Simulation summary

According to PBEsol, a Cu(Cd) center (site 3 of 3) in CdHgTe2 (space group P3m1, No. 156) (1/9 substitution) has a substitution energy of 1.06 eV.
At the PBEsol level, a MgCd4O5(110) slab (space group I4/mmm, No. 139) (9.3 Å thick) shows an E_surf of 0.63 J/m².
According to LDA, a Pu2Pd2In(101) slab (space group P4/mbm, No. 127) (5.2 Å thick) (remark: not the ground state) has a magnetic moment of 2.28 μ_B/atom.
According to HSE06, Ti2CoAl (space group R3m) has a density of electronic states g(E) within roughly 0.2 eV on either side of the Fermi level of 0.442 states/eV per atom, an electron spin polarization in an energy window around E_F of -18.57 % and a highest spin moment of any atom of 1.800 Bohr magnetons.
At the HSE06 level, a Zr2Ti2CrN5(110) slab (space group I4mm, No. 107) (4.4 Å thick) (remark: not the ground state) shows a work function of 2.39 eV.
At the r²SCAN level, BaInTaO5 (space group C2/c) shows a m_h* (harmonic average over directions) of 3.578 m0.
According to SCAN+rVV10, a Si(Bi) center in Na2InBiI6 (space group R3, No. 146) (1/4 substitution) (remark: doubtful: it includes the strain energy of another functional's geometry) has a substitution energy of 1.42 eV.
At the HSE06 level, CaNbPd6 (space group P4/mmm, No. 123) (remark: doubtful) shows a density of electronic states g(E) within roughly 0.4 eV on either side of the Fermi level of 0.224 states/eV per atom.
At the r²SCAN level, Sc2TaNbO8 (space group Cm, No. 8) shows a D_calc of 4.944 g/cc, an average nearest-neighbor distance ⟨d_NN⟩ of 1.935 Å, an a-axis length of 12.91 Å, a b of 3.907 Å, a c of 6.855 Å and a cell angle beta (conventional cell) of 107.1 °.
According to mTASK, SnPt2O6 (space group C2/m) has a computed direct gap E_g,dir of 2.737 eV.
At the r2SCAN+SOC level, a MgAuZn2(100) slab (space group I4/mmm, No. 139) (10.1 Å thick) shows a density of electronic states g(E) within roughly 0.2 eV on either side of the Fermi level of 0.296 states/eV per atom.
According to HSE06, Ga substituting for B in Sc2Rh4Cu2B (space group I4/mmm) (1 in 4) has a substitution energy of 1.99 eV.
At the PBEsol level, Co5Cu (space group P-6m2, No. 187) shows an elastic stiffness c13 of 121.6 GPa, an elastic stiffness c33 of 413.1 GPa, an elastic stiffness c44 of 86.01 GPa, a highest spin moment of any atom of 1.607 Bohr magnetons, a VRH Poisson's ratio of 0.309 and an aggregate compressional wave velocity V_P of 6.186 km/s.
According to PBEsol+DMFT, a (010) film of Fe2C (about 10 Å thick) has a largest long-lived d-shell local moment in the paramagnetic state of 2.414 Bohr magnetons and a largest instantaneous d-shell moment m_inst of 2.696 Bohr magnetons.
According to r2SCAN+SOC, BaY4In5 (space group P4/mmm, No. 123) has a computed band gap of 0.00 eV.
At the WC level, NaSr2O6I (space group Fm-3m) shows an incompressibility of 94 GPa.
At the HSE06 level, Gd2YZn6Al6 (space group Fmmm, No. 69) shows a magnetic moment of 0.95 μ_B/atom.
According to r²SCAN, La3MnGaS7 (space group P63, No. 173) (remark: not the ground state) has an average volume per atom of 23.2 Å³ per atom. As measured, La3MnGaS7 (P63) has a volume of 22.68 Å³/atom (diffraction).
At the PBEsol level, a V(Al)[0] center (site 1 of 2) in ScGa3Al2N6 (space group R3, No. 146) (calculated in a cell of 48 atoms) shows a total spin moment m_s of the cell of 3 Bohr magnetons and a highest spin moment of any atom of 0.443 Bohr magnetons.
At the PBEsol level, Sc2Ni2Se7 (space group Fd-3m) shows a computed band gap of 0.00 eV.
At the vdW-DF2 level, a Ta2BP(11-20) slab (space group P63/mmc, No. 194) (8.3 Å thick) shows a work function of 4.34 eV.
At the HSE06 level, a MnCoGe(10-10) slab (space group P63/mmc, No. 194) (10.4 Å thick) shows a density of electronic states g(E) within roughly 0.2 eV on either side of the Fermi level of 0.307 states/eV per atom, an electron spin polarization in an energy window around E_F of -4.31 % and a highest spin moment of any atom of 3.831 Bohr magnetons.
At the HSEsol level, the (100) surface of Au2InSn (space group Pmmn) (8.5 Å film) shows a density of electronic states g(E) within roughly 0.2 eV on either side of the Fermi level of 0.386 states/eV per atom.
According to HSE06, a BaSrZnP2(100) slab (space group Cmc21, No. 36) (6.4 Å thick) has a computed direct gap E_g,dir of 1.721 eV.
At the LDA level, a TaIr5(010) slab (space group Cmmm, No. 65) (11.6 Å thick) shows a density of electronic states g(E) within roughly 0.2 eV on either side of the Fermi level of 0.872 states/eV per atom.
According to HSE06, BaPtGa (space group P4/nmm) has a density of electronic states g(E) within roughly 0.2 eV on either side of the Fermi level of 0.446 states/eV per atom.
At the AM05 level, Mg2Sc2Ag3Zn (space group P-4m2, No. 115) shows a density of electronic states g(E) within roughly 0.4 eV on either side of the Fermi level of 0.591 states/eV per atom.
At the PBEsol level, the (110) surface of HfZr2Cu (space group P4/mmm) (6.7 Å film) shows a density of electronic states g(E) within roughly 0.2 eV on either side of the Fermi level of 1.504 states/eV per atom.
At the PET-MAD-S 1.6+D3(BJ) (machine-learned potential) level, FrSnBr3 (space group Pm-3m, No. 221) shows an incompressibility of 24 GPa.
At the HSE03 level, the (11-20) surface of InGa3N2As2 (space group P3m1) (7.2 Å film) (remark: doubtful: it includes the strain energy of another functional's geometry) shows an E_surf of -0.19 J/m².
According to PBEsol+DMFT, a Ni(Cu) center (site 2 of 2) in kesterite-type CZGS (Ni doping level: 12.5%) has a largest long-lived d-shell local moment in the paramagnetic state of 0.929 Bohr magnetons and a largest instantaneous d-shell moment m_inst of 1.038 Bohr magnetons.
According to LDA, Fe substituting for Ga (4-fold site) in Ga2Al4N3P3 (space group Cm) (1 in 4) (remark: doubtful: the moment doesn't fit the electron count, so bands are partly filled on this k-mesh) has a total spin moment m_s of the cell of 4.545 Bohr magnetons and a highest spin moment of any atom of 3.602 Bohr magnetons.